{"formula": "Ga₂NP", "sg": "P4̄m2", "xc": "LDA", "volume per atom [Å³ per atom]": 15}
{"formula": "NbTeF2", "sg": "P4/mmm", "xc": "WC", "volume per atom [Å³ per atom]": 22}
{"formula": "Ga₄Al₄N₇As", "sg": "Pm", "case": "+0.8% uniaxial deformation along [100]", "xc": "PET-OMat-S (machine-learned potential)", "volume per atom [Å³ per atom]": 12}
{"formula": "TaNbO5", "sg": "Pmn21", "case": "+1% uniaxial strain along [001]", "xc": "PBE", "volume per atom [Å³ per atom]": 14}
{"formula": "2H-ZnS", "measured": "volume = 19.81 Å³/atom (diffraction)", "xc": "LDA", "volume per atom [Å³ per atom]": 19}
{"formula": "TaSn", "sg": "P6₃/mmc", "xc": "PBEsol", "volume per atom [Å³ per atom]": 27}
{"formula": "Ti₂Sn", "sg": "P6₃/mmc", "case": "at a pressure of 2.5 GPa", "measured": "Ti2Sn (P63/mmc) at ambient pressure: volume = 17.81 Å³/atom (diffraction)", "xc": "PET-OMat-S (machine-learned potential)", "volume per atom [Å³ per atom]": 18}
{"formula": "Pt₂Te₂SeS", "sg": "Pm", "xc": "r2SCAN", "volume per atom [Å³ per atom]": 23}
{"formula": "Li₂TaNbO₆", "sg": "R3", "case": "+1.6% uniaxial deformation along [0001]", "xc": "PET-OMat-S+D3(BJ) (machine-learned potential)", "volume per atom [Å³ per atom]": 11}
{"formula": "half-Heusler ScNiSb", "xc": "r2SCAN", "volume per atom [Å³ per atom]": 19}
{"formula": "Mg₅S₄Te", "sg": "R3m", "xc": "PET-OMAD-S+D3(BJ) (machine-learned potential)", "volume per atom [Å³ per atom]": 24}
{"formula": "Ga2PAs", "sg": "P3m1", "xc": "PET-MAD-S 1.6 (machine-learned potential)", "volume per atom [Å³ per atom]": 22}
{"formula": "Zn2Hg2SeSTe2", "sg": "Pmm2", "xc": "SevenNet-0 (machine-learned potential)", "volume per atom [Å³ per atom]": 29}
{"formula": "BiSbSe₃", "sg": "R3m", "xc": "MACE-MPA-0+D3(BJ) (machine-learned potential)", "volume per atom [Å³ per atom]": 27}
{"formula": "CuSn₂ZnO₄", "sg": "P4mm", "xc": "PBE+D3(BJ)", "volume per atom [Å³ per atom]": 14}
{"formula": "GeO₂", "sg": "I4₁/amd", "measured": "GeO2 (P42/mnm): volume = 9.21 Å³/atom (diffraction)", "xc": "PBE+D3", "volume per atom [Å³ per atom]": 11}